DFT results

We ran optB88-vdW on a (010) slab of PtGe2 (No. 58) (6.2 Å film) and found that its E_surf is 1.12 J/m^2.
When a (110) slab of Ba2S3 (No. 109) (4.2 Å film) is calculated with r2SCAN, the E_surf is 0.38 J/m^2.
We ran PBEsol on an Ag-for-Cd substitution in MgCdSSe (No. 156) (1 in 9) and found that its computed widest band gap in the vicinity of the Fermi level is 1.505 eV and its computed energy separation between the highest filled and lowest empty states is 0.000 eV.
When Al3ScO6 (No. 8) is calculated with PBEsol (remark: doubtful), the electron band mass is 1.56 m_e.
We ran PBEsol on Pt5Ca (No. 191) and found that its atomic volume is 17.8 Å³/atom.
When a (001) slab of B27 TiSi (4.9 Å film) is calculated with rev-vdW-DF2 (remark: doubtful: it includes the strain energy of another functional's geometry), the E_surf is 2.63 J/m^2.
We ran MACE-MPA-0 (machine-learned potential) on ScGaO3 (C2/m) and found that its atomic volume is 12.1 Å³/atom.
We ran PBE on the (100) surface of rutile VO2 (P42/mnm) (11.4 Å film) (remark: doubtful) and found that its density of states within about 0.2 eV of the Fermi energy is 0.650 states/eV per atom.
In the lab, CdTiO3 (R-3) shows a formation enthalpy of -1231 kJ/mol (298 K, Barin's thermochemical tables). We ran MACE-MPA-0 (machine-learned potential) on ilmenite CdTiO3 (R-3) and found that its formation enthalpy is -2.42 eV per atom.
As measured, Mg0.25Zn0.75O (alloy, wurtzite, P63mc) has a band gap of 3.8 eV (film, 300 K, optical absorption). When the (11-20) surface of MgZn3O4 (P3m1) (4.8 Å film) is calculated with HSE06@PBE, the computed band-gap energy is 3.70 eV.
Measurements on CsI (Pm-3m) find an ionisation energy of 6.4 eV (photoemission threshold). When the (110) surface of CsCl-type CsI (Pm-3m) (6.4 Å film) is calculated with PBE+D3(BJ), the ionization potential is 4.99 eV.
We ran PBE on a neutral Si vacancy defect in PtSrSi (No. 198) (24-atom cell, from the pure elements) and found that its defect formation enthalpy ΔHf is 2.95 eV.
We ran PBE+D3(BJ) on a sheet of 1T-HfSe2 (No. 164) (4 layers) and found that its ionization potential is 5.44 eV.
When a Sn-for-Al substitution (site 1 of 3) in Al3InO6 (No. 146) (1 in 12) is calculated with LDA, the energy of substitution is 6.79 eV.
We ran PBE0@PBE on a (11-20) slab of ZnCdTe2 (No. 160) (4.4 Å film) and found that its computed band-gap energy is 3.64 eV.
When a (11-20) slab of TiSiC2 (No. 160) (4.8 Å film) is calculated with PBEsol, the E_surf is 2.27 J/m^2.
We ran r2SCAN on a C-for-Ge substitution (site 2 of 3) in Sn2Si3Ge5 (No. 5) (6.67% C) and found that its a is 12.71 Å, its unit-cell parameter b is 5.693 Å, its c lattice constant is 8.943 Å, its mean distance between the dopant and its 4 nearest neighbours is 2.132 Å and its atomic volume change ΔΩ/Ω0 is -4.094 %.
In the lab, AlYO3 (perovskite, Pnma) shows a formation enthalpy of -1813.4 kJ/mol (298 K). When AlYO3 (No. 167) is calculated with LDA (remark: doubtful: it includes the strain energy of another functional's geometry), the formation enthalpy is -3.81 eV per atom.
When MnPBr (No. 29) is calculated with PBE (remark: not the ground state), the atomic volume is 17.1 Å³/atom.
When a (110) slab of B2 FeCo (No. 221) (6.0 Å film) is calculated with revPBE, the vacuum work function is 4.38 eV.
When a sheet of Ga2SeS is calculated with LDA (VWN), the computed band-gap energy is 1.82 eV.
When a neutral Ag vacancy (site 2 of 2) in 4H-Ag (P63/mmc) (36-atom cell, from the pure elements) is calculated with WC (remark: doubtful: it includes the strain energy of another functional's geometry), the defect formation enthalpy ΔHf is 1.15 eV.
We ran PW91 on Sn substituting for Ga in InGaAl2O6 (R3) (1 in 4) (remark: doubtful: it includes the strain energy of another functional's geometry) and found that its energy of substitution is 2.75 eV.
We ran LDA on a sheet of MoReS4 (C2/m) (2 layers) and found that its density of states within about 0.2 eV of the Fermi energy is 0.460 states/eV per atom.